Calculations on the (101) surface plane of ThCr2Si2-type LaCo2P2 (film 3.5 angstroms in thickness) with PET-OMat-S (machine-learned potential) yield a surface energy of 1.25 J/m². With r2SCAN meta-GGA, we obtain for the (010) surface plane of Hg3Zn2SeTe4 in Cm (film 4.5 angstroms in thickness) an ionization potential of 5.50 eV. Calculations on vanadium(IV) sulfide in R-3m with DFT-LDA yield a volume of 16.0 Å³ per atom. With vdW-DF-C09, we obtain for spinel magnesium thiochromite a largest spin moment on one atom of 2.892 μB. Calculations on neutral H_i in Zr2NbMoN4 in Pmm2 (32-atom supercell) with DFT (PBE) yield a density of states within about 0.4 eV of the Fermi level of 0.338 states/eV per atom. With DFT (PBE), we obtain for neutral Nb_i in YNbSi4 in Amm2 (30-site supercell, all Δμ = 0 relative to the elemental phases) a formation energy of 1.59 eV. Calculations on antifluorite Na2S in Fm-3m with DFT (PBE) yield a theoretical band gap of 2.52 eV. With DFT (PBEsol), we obtain for the (100) surface of Hf2Pd in I4/mmm (9.8 Å film) a density of states within about 0.2 eV of the Fermi level of 0.790 states/eV per atom. Calculations on neutral Si_C (next to 1 Si and 3 Ta) in TaSiC2 in P63mc (32-atom supercell) with DFT (PBEsol) yield a mean outward shift of the defect site's first shell of neighbours of 0.313 Å and a largest shift of a host atom of 0.796 Å. With WC, we obtain for the (100) surface of rutile WO2 in P42/mnm (10.0 Å film) a work function of 5.94 eV. Experimentally, WO2 (P21/c) has a work function of 4.95 eV. Calculations on the (100) surface plane of cadmium monoantimonide in Pbca (film 12.8 angstroms in thickness) with PBEsol+D3(BJ) yield an ionization potential of 4.63 eV. With DFT (PBEsol), we obtain for Mo3RuSi4 in P-6m2 a density of 7.378 g/cm³, a mean distance to the nearest neighbour of 2.469 Å, a lattice constant a of 6.075 Å, a lattice constant c of 3.530 Å, a mean distance from Ru to its 6 nearest neighbours of 2.443 Å and a mean distance from Mo to its 6 nearest neighbours of 2.504 Å. With DFT (PBEsol), we obtain for N_C in rocksalt vanadium monocarbide in Fm-3m (substituted fraction x = 1/16) a density of states within about 0.4 eV of the Fermi level of 0.536 states/eV per atom. Calculations on a 2D sheet of HfZrS4 in P2/m (2 ML) with HSE06@PBE yield an electron affinity of 4.93 eV. With DFT (PBE), we obtain for P_S (1-fold site) in a sheet of As2SSe2 (doped with 25% phosphorus) (remark: doubtful) a work function of 4.91 eV. Calculations on a 2D sheet of Ge2SSe in P21/m (1 ML) with LAK yield an ionization potential of 4.69 eV. Experiment gives Ge2SSe (alloy, Pnma) an ionisation energy of 5.6 eV (XPS).